Simulation summary

Crystal & Space group & System & experimental value & Method & Remark & Result \\
\hline
ordered In$_{0.25}$Al$_{0.75}$Sb & P3m1 & +2% biaxial strain in the (11-20) plane & - & HSE06 & - & theoretical bandgap 1.1 eV \\
chalcopyrite BeSiN$_{2}$ & - & at 7.5 GPa & - & mBJ & - & theoretical minimum direct band gap 5.141 eV \\
BaZn$_{2}$Ge$_{2}$ & I4/mmm & - & - & LDA & - & density of states N(E) averaged over approximately E$_{F}$ ± 0.2 eV 0.194 states/eV per atom \\
ScAgSe$_{2}$ & R3m & - & - & HISS & - & theoretical minimum direct band gap 2.934 eV \\
L12 Ni$_{3}$Fe & - & - & ordered moment 2.75 μB (for Fe, neutron diffraction) & HSE06 & - & density of states N(E) averaged over approximately E$_{F}$ ± 0.2 eV 0.176 states/eV per atom; electron spin polarization in an energy window around E$_{F}$ 49.96 %; maximum site-projected spin moment 3.569 μ_B \\
ZrV$_{4}$W & F$\bar{4}$3m & at 3 GPa & - & HISS & - & mean atomic volume 15 Å³/atom \\
Ca3GaO & Pm-3m & +1.6% biaxial strain in the (001) plane, other dimensions held & - & r²SCAN & - & ⟨d$_{NN}$⟩ 2.605 angstrom; shortest Ga–neighbor distance in the first coordination shell 3.403 angstrom; maximum first-shell bond length around gallium 3.430 angstrom \\
Zn2Zr3O8 & C2/m & - & - & HSE06 & - & lowest zone-center optical phonon frequency (negative if imaginary) 81.13 1/cm \\
HfTi$_{5}$N$_{6}$ & P$\bar{6}$m2 & - & - & r²SCAN & - & mean atomic volume 10 Å³/atom \\
Ba2CuAg3O4 & C2/m & - & - & PBEsol & - & bulk modulus B$_{0}$ 69 GPa \\
Na$_{2}$MgTiSe$_{4}$ & I$\bar{4}$ & at 1 GPa & - & PBEsol & doubtful: it relaxed to a cell whose proportions differ from the given one's by over 8%; without LO-TO splitting & top zone-centre optical mode 343 1/cm \\
CdO$_{2}$ & Pa$\bar{3}$ & on the lattice of ZnO2 & - & PBEsol+D3(BJ) & - & theoretical bandgap 1.7 eV \\
SnPS$_{3}$ & R$\bar{3}$ & -3% uniaxial strain along [11-20] & unstrained SnPS3 (P21/c): volume 22.66 Å³/atom (diffraction) & rVV10 & - & mean atomic volume 25 Å³/atom \\
Au1 Cs2 H6 Sc1 & Cm, No. 8 & - & - & r²SCAN & - & ε(0) 7 \\
CoAuAg$_{2}$ & R3m & - & - & r²SCAN & - & lowest zone-center optical phonon frequency (negative if imaginary) 44.99 1/cm \\
Zn$_{3}$Se$_{2}$Te & I$\bar{4}$m2 & - & - & PET-OMat-S+D3(BJ) (machine-learned potential) & without LO-TO splitting & top zone-centre optical mode 220 1/cm \\
orthorhombic BaTiO$_{3}$ & - & +2.25% shear strain between [001] and [010] & - & rigid-ion Morse (force field) & doubtful & E$_{strained}$ − E$_{unstrained}$ 0.981 meV per atom; shear stress σ$_{s}$ 1.093 GPa \\
WP2 & Cmc21 & -2% biaxial strain in the (100) plane & - & PBEsol & - & density of states N(E) averaged over approximately E$_{F}$ ± 0.2 eV 0.192 states/eV per atom; E$_{strained}$ − E$_{unstrained}$ 16.50 meV per atom; direction-averaged in-plane stress σ$_{ip}$ (positive for tension) -9.297 GPa \\
CsAuC$_{2}$ & P4/mmm & - & - & LDA & - & mean atomic volume 27 Å³/atom \\
Ga$_{2}$Te$_{5}$ & I4/m & - & - & r²SCAN & - & C44 16.02 GPa; ν$_{VRH}$ 0.139; aggregate compressional wave velocity V$_{P}$ 2.753 km s⁻¹; shear sound speed (polycrystalline) 1.782 km s⁻¹; Θ$_{D}$ (elastic) 182.0 K \\
Lu$_{3}$Zr$_{2}$N$_{4}$ & P$\bar{3}$m1 & - & - & PBEsol & - & C33 293.9 GPa; C44 20.95 GPa; ν$_{VRH}$ 0.331 \\
MnRh2Ga & Fm-3m & -1.5% uniaxial strain along [001] & - & HSEsol & - & mean atomic volume 13 Å³/atom \\
Nb$_{2}$Ni & I4/mcm & - & - & r²SCAN & - & ρ 8.689 g/cc; ⟨d$_{NN}$⟩ 2.565 angstrom; length of lattice vector a 6.205 angstrom; length of lattice vector c 4.855 angstrom; mean nearest-neighbour (NN) distance of niobium for a coordination number of 15 2.990 angstrom \\
Ti2Co3NiAl6 & I4mm & - & - & HSE06 & - & theoretical bandgap 0.0 eV \\
ordered Cd$_{0.5}$Zn$_{0.5}$O & I4$_{1}$/amd & - & - & PBEsol & - & mean atomic volume 11 Å³/atom \\
LaCuO3 & R-3c & -0.5% biaxial strain in the (10-10) plane & - & LDA & - & theoretical bandgap 0.0 eV \\
Cu$_{3}$PS$_{4}$ & P$\bar{4}$3m & - & - & vdW-DF3-opt1 & - & formation enthalpy -0.3 eV atom⁻¹ \\
Ca$_{2}$OTe & I$\bar{4}$2d & - & - & PBEsol & without LO-TO splitting & top zone-centre optical mode 427 1/cm \\
PdAlSn & F$\bar{4}$3m & - & - & r²SCAN & - & density of states N(E) averaged over approximately E$_{F}$ ± 0.4 eV 0.306 states/eV per atom; maximum zone-centre phonon frequency ω$_{max}$ of the modelled cell 236.5 1/cm; ΔE$_{mix}$ vs. Fm$\bar{3}$m PdAl$_{2}$ and Fm$\bar{3}$m PdSn$_{2}$ -0.363 meV per atom \\
CsRb$_{2}$MgI$_{5}$ & Immm & - & - & TASK & - & electron effective mass 0.76 m0 \\
LuAlNb$_{2}$O$_{8}$ & Cm & - & - & PBEsol & - & mean atomic volume 13 Å³/atom \\
rutile SnO2 & P42/mnm & +3% biaxial strain in the (100) plane & unstrained SnO2 (rutile, P42/mnm): highest zone-centre phonon 777 cm⁻¹ (single crystal, B2g mode) & rigid-ion Morse (force field) & without LO-TO splitting & top zone-centre optical mode 830 1/cm \\